First-principles data

Calculations on B1 CdO with DFT-PBEsol yield a bulk modulus of 146 GPa. In the lab, CdO (Fm-3m) shows a bulk modulus of 150 GPa (powder, high-pressure X-ray diffraction).

With DFT-PBEsol, we obtain for a (1 0 0)-oriented YTiNbIr₂ surface (I4̄m2) (8.6 Å film) a surface energy of 2.1 J/m2.

With v2-sregTM, we obtain for a (1 0 0)-oriented BaPdAlSi₂ surface (I4̄m2) (6.4 Å film) a density of states within about 0.2 eV of the Fermi energy of 0.549 states/eV per atom.

Calculations on Co2Ni2InSb (P-6m2) with DFT-r2SCAN (remark: not the ground state; doubtful) yield a volume per atom of 14 Å³/atom.

Calculations on an Ag_Cu center (site 2 of 2) in wurtzite-kesterite Cu₂ZnSiS₄ (1 in 8) with DFT-HSE06 yield an energy of substitution of 0.5 eV.

Calculations on TaVB₃ (Cmcm) with DFT-PBEsol yield an elastic Debye temperature θD of 779.9 K.

Calculations on WPt₁₂Cu₃ (P4/mmm) with MACE-MPA-0 (machine-learned potential) yield a bulk modulus of 230 GPa.

With DFT-PBEsol, we obtain for TaW2B4 (Immm) (remark: without LO-TO splitting) a top zone-centre optical mode of 754 cm^-1.